{"formula": "half-Heusler ZrCoBi", "xc": "G0W0 with spin-orbit coupling", "calculated band gap [eV]": 1.08}
{"formula": "orthorhombic Ti3GeN", "sg": "Cmcm", "xc": "r²SCAN", "calculated band gap [eV]": 0.00}
{"formula": "ZnGaGeN3", "sg": "P21", "xc": "r²SCAN", "calculated band gap [eV]": 2.18, "experimental value": "ZnGaGeN3 (alloy, P63mc): band gap = 3.03 eV (diffuse reflectance)"}
{"formula": "tetragonal nickel platinum sulfide NiPt4S5", "sg": "P42/mmc", "xc": "HSE", "calculated band gap [eV]": 1.51}
{"formula": "tetragonal bismuth oxyselenide (Bi2O2Se)", "sg": "I4/mmm", "xc": "HSE", "calculated band gap [eV]": 1.14}
{"formula": "orthorhombic AgTaTeO6", "sg": "Pna21", "xc": "r²SCAN", "calculated band gap [eV]": 1.58}
{"formula": "tetragonal CuAlGe2P4", "sg": "I-4", "xc": "HSE", "calculated band gap [eV]": 1.55}
{"formula": "trigonal gallium tin selenide Ga2SnSe3", "sg": "P3m1", "xc": "r²SCAN", "calculated band gap [eV]": 1.47}
{"formula": "orthorhombic barium chromium vanadium oxide BaCr2VO6", "sg": "Cmcm", "xc": "r2SCAN+U", "calculated band gap [eV]": 1.38}
{"formula": "triclinic CsLiBe2I3BrCl2", "sg": "P1", "xc": "DD-RSH-CAM with spin-orbit coupling", "calculated band gap [eV]": 6.63}
{"formula": "monoclinic ZnB2Se4", "sg": "Pc", "xc": "G0W0 with spin-orbit coupling", "calculated band gap [eV]": 3.37}
{"formula": "orthorhombic lanthanum copper antimonide La6CuSb2", "sg": "Imm2", "case": "spin-unpolarized", "xc": "r²SCAN", "calculated band gap [eV]": 0.00}